Compound & Space group & Case & expt. & Method & Remark & Average volume per atom [A^3/atom] \\
\hline
GaCd$_2$AgS$_4$ & I-42m & - & GaCd2AgS4 (Pmn21): volume 23.30 Å³/atom (293 K, diffraction) & DFT-r2SCAN & - & 23.4 \\
AlGa$_2$As$_3$ & P-3m1 & - & - & DFT-r2SCAN & - & 18.7 \\
Mn$_2$SnS$_6$ & P-3m1 & - & - & rVV10 & - & 20.0 \\
ScLuLa$_6$O$_2$ & Fm-3m & - & - & DFT-PBEsol & - & 25.8 \\
magnesium hafnate (MgHfO$_3$) & R3c & - & - & DFT-r2SCAN & - & 11.4 \\
polar orthorhombic hafnium dioxide & Pca2$_1$ & uniaxially strained by +0.5% along [100] & unstrained HfO2 (P21/c): volume 11.53 Å³/atom (diffraction) & DFT-r2SCAN & - & 11.2 \\
SnRu$_2$Ba & R-3m & - & - & DFT-HSE06 & - & 26.6 \\
RuPdGe & P6$_3$/mmc & - & - & optB88-vdW & - & 15.0 \\
TiV2Sb & P42/mmc & - & - & DFT-HSE06 & - & 15.4 \\
NiCoRuW & Pmmm & (001) in-plane biaxial strain of +1% & - & DFT-HSE06 & doubtful & 12.8 \\
BaZn2GeAl & I4mm & - & - & DFT-PBEsol & - & 21.3 \\
TaCrSrBaO$_6$ & F-43m & 4 GPa & - & MACE-MPA-0 (machine-learned potential) & not the ground state & 12.9 \\